Computed values

LDA gives TiSiC2 (P63mc) a m_e* of 0.35 m_0. PBE gives monoclinic O8Ti3V (Cm, no. 8) (biaxially strained by +0.5% in the (001) plane) a net spin moment of 0.08 μ_B/atom. PBEsol gives SrCd (R-3m) a cell volume per atom of 37.2 Å^3/atom. As measured, SrCd (Pm-3m) has a volume of 32.07 Å³/atom (diffraction). PBEsol predicts that monoclinic GaN4Y3 (Pm, no. 6) has a m_e* of 0.34 m_0. PET-OMat-S (machine-learned potential) gives Sn2Ge5C (P3m1) a Hill shear modulus of 25.52 GPa, a modulus of elasticity (Hill average) of 66.16 GPa, an elastic modulus C11 of 79.12 GPa, an elastic modulus C12 of 44.36 GPa, an elastic modulus C13 of 29.83 GPa and an elastic modulus C33 of 124.6 GPa. PBEsol predicts that Si3P4 (P63/m) has an electronic DOS in a window of about ±0.4 eV centered on the Fermi energy of 0.154 states/eV per atom. r²SCAN predicts that fcc magnesium has an incompressibility of 40 GPa. As measured, Mg (hexagonal, P63/mmc) has a bulk modulus of 35.3 GPa (single crystal, 300 K, derived from measured stiffnesses, Voigt and Reuss averages equal, single-crystal elastic constants). r²SCAN gives TiSiO4 (P2) (remark: doubtful: it includes the strain energy of another functional's geometry) an E_f of -3.13 eV per atom. SevenNet-0 (machine-learned potential) gives Li3OCl (Pm-3m) (remark: without LO-TO splitting) a top zone-centre optical mode of 529 cm-1. LAK gives monoclinic ordered PbGe0.25Sn0.75 (P2, no. 3) (-2% uniaxial deformation along [001]) an electronic DOS in a window of about ±0.2 eV centered on the Fermi energy of 0.139 states/eV per atom. PBE gives zinc-blende GaAs (F-43m) a density ρ of 5.061 g/cm³, an average nearest-neighbor distance of 2.489 Å, a unit cell dimension a of 5.747 Å and an average nearest-neighbor distance at the 4-coordinate As site of 2.489 Å. As measured, it has a density of 5.3 g/cm³ (zincblende, 300 K) and a = 5.653 Å (zincblende, table headed low temperature). PBEsol predicts that ScInN2 (R-3m) (-1% biaxial strain in the (10-10) plane) (remark: without LO-TO splitting) has a top zone-centre optical mode of 589 cm-1.